DFT results

formula, space group, case, method, remark, result, observed
Sn2CGe, P-4m2, "P substituting for Ge, 1 in 8", PBE+D3, -, electronic DOS in a window of about ±0.4 eV centered on the Fermi energy 0.174 states/eV per atom, -
GeSi₂O₆, "C2, monoclinic", -, PBE0, -, computed maximum gap around the Fermi energy 7.235 eV; computed highest occupied to lowest unoccupied eigenvalue gap 7.235 eV, -
Bi₄Sb₂Te₉, "C2/m, monoclinic", "sheet, 1L", PBE+D3(BJ), -, cleavage energy 0.4 J/m^2, -
Fe₃Ni, "Fm3̄m, cubic", -, WC, -, net spin moment 2.1 μB per atom, -
Ga₃Al₄P₇, "R3m, rhombohedral", "Ga(Al)⁰ (site 2 of 4), 42-atom simulation cell", HSE06@PBE, -, computed maximum gap around the Fermi energy 2.256 eV; computed highest occupied to lowest unoccupied eigenvalue gap 2.256 eV, -
HfTiN₂(110), "P4/mmm, tetragonal", 6.6 Å thick, GGA-PBE, -, surface energy 1.3 J/m^2, -
MgZn₃O₄(112̄0), "R3m, rhombohedral", 8.1 Å thick, GGA-PBEsol, -, mean NN distance 1.918 Å; slab thickness d between the centres of the outermost atoms 6.485 Å; shortest interatomic distance 1.845 Å, -
NbWSi₄(100), "C2/m, monoclinic", 8.0 Å thick, GGA-PBEsol, -, electronic DOS in a window of about ±0.2 eV centered on the Fermi energy 0.579 states/eV per atom, -
W2Mo2S5Se3, P3m1, "neutral W vacancy (site 1 of 2), 36-atom cell", LDA, -, computed highest occupied to lowest unoccupied eigenvalue gap 0.000 eV, -
Ti4N4Cl3Br, Fmm2, -, PBE+D3(BJ), without LO-TO splitting, highest optical phonon frequency at Γ 786 cm^-1, -
GeSi₃C₃Sn, "P3m1, trigonal", -, GGA-PBE, -, lowest zone-center optical phonon frequency (negative if imaginary) 77.05 cm^-1, -
rhombohedral GeSe, -, "sheet, 1L", LDA, doubtful, conduction band minimum below the vacuum level 4.0 eV, GeSe (Pnma): electron affinity 4.27 eV (ionisation energy less the band gap)
W₂GeSi₃, "Amm2, orthorhombic", -, GGA-PBE, doubtful, electronic DOS in a window of about ±0.2 eV centered on the Fermi energy 0.125 states/eV per atom, -
Rh, -, "(111) film, about 11 Å thick", r²SCAN, -, electronic DOS in a window of about ±0.2 eV centered on the Fermi energy 1.458 states/eV per atom, -
Zn₂SSe(112̄0), "P3m1, trigonal", 7.9 Å thick, PBE+D3(BJ), doubtful: it includes the strain energy of another functional's geometry, surface energy 0.5 J/m^2, -
rock-salt SrSe(110), -, 19.7 Å thick, HSE06@PBE, -, computed minimum vertical band gap 2.755 eV, "bulk SrSe (NaCl structure, Fm-3m): smallest direct gap 4.47 eV (2 K, at X)"